{"formula": "HfSb2", "sg": "I4/mmm", "xc": "PET-OMat-S (machine-learned potential)", "volume [Å³/atom]": 23.0, "lab value": "HfSb2 (Pnnm): volume 24.00 Å³/atom (diffraction)"}
{"formula": "SrSn2N2", "sg": "R-3m", "xc": "rev-vdW-DF2", "volume [Å³/atom]": 19.3}
{"formula": "SrIr2In2", "sg": "I4/mmm", "xc": "PET-OMat-S (machine-learned potential)", "volume [Å³/atom]": 23.0}
{"formula": "Ti2GaAl3", "sg": "R-3m", "xc": "r²SCAN", "volume [Å³/atom]": 15.6}
{"formula": "Y2SbO2", "sg": "I4/mmm", "xc": "optB88-vdW", "volume [Å³/atom]": 19.6}
{"formula": "Pd7Al", "sg": "Fm-3m", "xc": "r2SCAN+D3(BJ)-ATM", "volume [Å³/atom]": 14.6}
{"formula": "Cd5S4Se", "sg": "Cm", "case": "[010] axis strained uniaxially by +3%", "xc": "PET-OMat-S (machine-learned potential)", "volume [Å³/atom]": 27.1}
{"formula": "Pb2GeSiS8", "sg": "C2/m", "xc": "GGA-PBEsol", "volume [Å³/atom]": 21.8}
{"formula": "Al5BN6", "sg": "P31m", "case": "+1% uniaxial strain along [0001]", "xc": "GGA-PBEsol", "volume [Å³/atom]": 9.7}
{"formula": "L10 VPt", "case": "-2% isotropic strain within the (001) plane", "xc": "MEAM (force field)", "volume [Å³/atom]": 13.7, "lab value": "unstrained VPt (P4/mmm): volume 14.08 Å³/atom (diffraction)"}
{"formula": "Sr2PtZn", "sg": "Amm2", "xc": "HSE06", "volume [Å³/atom]": 29.3}
{"formula": "Ti2NbPd", "sg": "Cmmm", "xc": "HSEsol", "volume [Å³/atom]": 15.9}
{"formula": "barium indium oxide (Ba2In2O5)", "sg": "P21/c", "xc": "r²SCAN", "volume [Å³/atom]": 22.8, "lab value": "Ba2In2O5 (Ima2): volume 16.97 Å³/atom (diffraction)"}
{"formula": "W2Ru2CuAl3", "sg": "P4mm", "xc": "HSE12s+SOC", "volume [Å³/atom]": 14.5}
{"formula": "BaHfIrAl", "sg": "F-43m", "xc": "BEEF-vdW", "volume [Å³/atom]": 20.9}
{"formula": "HfRuI6", "sg": "P-31m", "case": "-1.5% biaxial strain in the (0001) plane", "xc": "LDA", "volume [Å³/atom]": 32.3}
{"formula": "SrCaCuGa", "sg": "R3m", "xc": "SevenNet-l3i5 (machine-learned potential)", "volume [Å³/atom]": 32.2}
{"formula": "In3Al2P5", "sg": "I-4m2", "xc": "GFN1-xTB (tight binding)", "volume [Å³/atom]": 24.4}
{"formula": "MgCdZnS3", "sg": "R3m", "xc": "AM05", "volume [Å³/atom]": 22.4}
{"formula": "Hg3ZnSTe3", "sg": "R3m", "case": "+1.2% isotropic strain within the (11-20) plane", "xc": "Stillinger-Weber (force field)", "volume [Å³/atom]": 30.3}
{"formula": "CrPb2", "sg": "I4/mmm", "xc": "GGA-PBEsol", "remark": "not the ground state", "volume [Å³/atom]": 24.5}
{"formula": "zircon (ZrSiO4)", "xc": "r2SCAN-L", "volume [Å³/atom]": 11.0, "lab value": "volume 10.93 Å³/atom (diffraction)"}
{"formula": "CuSnF6", "sg": "P-1", "xc": "CHGNet 0.3.0 (machine-learned potential)", "volume [Å³/atom]": 14.1, "lab value": "volume 13.44 Å³/atom (diffraction)"}
{"formula": "GaScIn2N4", "sg": "Cm", "case": "+1% isotropic strain within the (100) plane", "xc": "HSE06", "volume [Å³/atom]": 11.6}
{"formula": "Sr2ScSbO6", "sg": "I4/m", "case": "+0.8% isotropic strain within the (110) plane", "xc": "r²SCAN", "volume [Å³/atom]": 13.2}
{"formula": "CdB2ZrS3O3", "sg": "P1", "xc": "r²SCAN", "volume [Å³/atom]": 17.2}
{"formula": "La2InCd", "sg": "P4/mmm", "xc": "HSE06", "volume [Å³/atom]": 31.0}
{"formula": "CsHSe3", "sg": "P21", "xc": "PBE0", "volume [Å³/atom]": 33.7}
{"formula": "ZrTiGe2O8", "sg": "I-4", "xc": "r²SCAN", "volume [Å³/atom]": 10.0}
{"formula": "GeSi2N4", "sg": "Fd-3m", "case": "at 5 GPa", "xc": "GFN1-xTB (tight binding)", "volume [Å³/atom]": 9.3}
{"formula": "chalcopyrite lithium indium ditelluride", "xc": "LDA", "volume [Å³/atom]": 31.1}
{"formula": "MgLa3Y2", "sg": "P4/mmm", "case": "[110] axis strained uniaxially by -1.5%", "xc": "MACE-MPA-0 (machine-learned potential)", "volume [Å³/atom]": 33.8}